First-principles data

With PBEsol, we obtain for a (0001)-oriented surface of C40 TaSi2 (film thickness 8.7 Å) a work function of 4.25 eV. Measurements on TaSi2 (P6222) find a work function of 4.71 eV (298 K).

Calculations on Zn substituting for Be (13-fold site) in CdBe4Au3 (R3) (12.5% Zn) with r2SCAN yield a density of states within about 0.4 eV of the Fermi level of 0.200 states/eV per atom.

Calculations on a sheet of SnBiSbTe4 (C2/m) (1 layer) with rVV10 yield a cleavage energy of 0.42 J/m2.

With PBEsol, we obtain for a (10-10)-oriented surface of Ga3Sc2AlN6 (#157) (film thickness 9.9 Å) an electron affinity of 2.24 eV.

With MS2, we obtain for a (10-10)-oriented surface of α-GaN (film thickness 11.2 Å) an electron affinity of 4.19 eV. Experiment gives it an electron affinity of 4.06 eV ((10-10) face, scanning tunnelling spectroscopy in vacuum).

Calculations on Mo3ReS8 (#25) with PBE+D3(BJ) yield an energy of formation of -0.86 eV/atom.

Calculations on a nanosheet of 3R-TaS2 (#160) (thickness 1 layer) with optB88-vdW yield an energy of formation of -1.22 eV/atom.

With PBE, we obtain for the (010) surface of HfNbAl6 (C2/m) (3.9 Å film) a density of states within about 0.2 eV of the Fermi level of 0.719 states/eV per atom.

With LDA, we obtain for a sheet of NbSSe (remark: doubtful: the average over energy may be far from the value at the Fermi level itself, and can even change the other way) a density of states within about 0.4 eV of the Fermi level of 0.689 states/eV per atom.

With PBEsol, we obtain for neutral interstitial oxygen (O_i) in ordered ZrSi0.5Ge0.5O4 (#82) (24-site supercell, all Δμ = 0 relative to the elemental phases) a defect formation energy of 2.10 eV.

Calculations on a nitrogen atom occupying an oxygen lattice site (N_O) (site 2 of 3) in TiGe3O8 (#12) (4.17% N substitution) with PBEsol yield a net spin moment of the cell of 1 μB.

With vdW-DF2, we obtain for a neutral vacant selenium site (Va_Se) (site 1 of 2) in ordered In0.25Ga0.75Se0.5S0.5 (#156) (calculated in a cell of 32 atoms) a theoretical gap between filled and empty levels of 0.266 eV.

Calculations on a (010)-oriented surface of TiSiO4 (#65) (film thickness 9.4 Å) with r2SCAN yield a mean distance to the nearest neighbour of 1.817 Å, a distance between the film's outermost nuclei of 8.615 Å and a shortest distance between two atoms of 1.707 Å.

With PBEsol, we obtain for a neutral selenium-on-sulfur antisite (Se_S) in ordered MnS0.5Se0.5 (#166) (28-site supercell, all Δμ = 0 relative to the elemental phases) a defect formation energy of 0.48 eV.

With r2SCAN, we obtain for ZrNiAl (#189) a density of states within about 0.4 eV of the Fermi level of 0.500 states/eV per atom.

Calculations on Sn3GeHfSiN8 (#6) with PBE yield a mean distance from Si to its 4 nearest neighbours of 1.802 Å and a mean distance from Hf to its 4 nearest neighbours of 2.050 Å.